Q: What does PBE give for a 2D sheet of Hf1 S1 Se1 (P-3m1, trigonal) (2L)?
A: The calculated band gap is 0.7 eV.

Task: estimate the PBE+rVV10L result for Ge3 S1 Se3 Sn1 (Pm, monoclinic).
Answer: calculated band gap 0.7 eV

Task: estimate the RPBE result for the Cu1 I1 Te2(1 0 0) surface (P21/c, monoclinic) (7.9-Å-thick slab).
Answer: calculated band gap 0.0 eV
When bulk Cu1 I1 Te2 (P21/c) is measured, the optical gap is 1.2 eV (single crystal, 298 K, spectral reflectance).

Task: estimate the PBE+D3 result for Hg1 In2 Se4 (C2, monoclinic).
Answer: calculated band gap 0.6 eV
In the lab, Hg1 In2 Se4 (I-4) shows a band gap of 1.45 eV.

Task: estimate the PBE result for Al2 As1 P1 (P3m1, trigonal).
Answer: calculated band gap 1.8 eV

Task: estimate the PBE+D3(BJ) result for a sheet of alpha-HgI2 (P42/nmc) (3 layers).
Answer: calculated band gap 1.4 eV
As measured, bulk HgI2 (tetragonal, P42/nmc) has a band gap of 2.13 eV (298 K).

Task: estimate the r²SCAN+rVV10 result for the Pd1 Se1(11-20) surface (P63/mmc, hexagonal) (7.6-Å-thick slab).
Answer: calculated band gap 0.0 eV
Measurements on bulk Pd1 Se1 (P42/m) find a band gap of 0.2 eV (thermal gap).

Task: estimate the revPBE result for the (110) surface of galena (PbS) (Fm-3m) (10.6 Å film).
Answer: calculated band gap 0.2 eV
Experimentally, bulk PbS (Fm-3m) has a band gap of 0.41 eV (direct).

Q: What does PBE0@PBE give for the C2 Si1 Sn1(11-20) surface (P63mc, hexagonal) (6.7-Å-thick slab)?
A: The calculated band gap is 1.9 eV.

Q: What does PBE give for the (110) surface of AgPdAl2 (Fm-3m) (4.4 Å film)?
A: The calculated band gap is 0.0 eV.

Task: estimate the LDA result for a 2D sheet of Br2 Pb1 (Pnma, orthorhombic) (3L).
Answer: calculated band gap 2.4 eV

Q: What does HSE06@PBE give for a (11-20) film of Cd2PCl (about 9 Å thick (on the ordered crystal's own axes))?
A: The calculated band gap is 1.7 eV.

Task: estimate the revPBE result for As1 In4 P1 Sb2 (Pm, monoclinic).
Answer: calculated band gap 0.0 eV

Task: estimate the HSE06@PBE result for the (11-20) surface of CdZnTe2 (P3m1) (9.0 Å film).
Answer: calculated band gap 2.4 eV

Q: What does PBE+D4 give for the (100) surface of In2AlN3 (Cmc21) (15.4 Å film)?
A: The calculated band gap is 0.8 eV.

Q: What does PBE0@PBE give for the beta-Ga2O3(1 0 0) surface (6.1-Å-thick slab)?
A: The calculated band gap is 4.5 eV.
When bulk Ga2O3 (β, C2/m) is measured, the optical gap is 4.7 eV (single crystal, (100) face, UV transmission).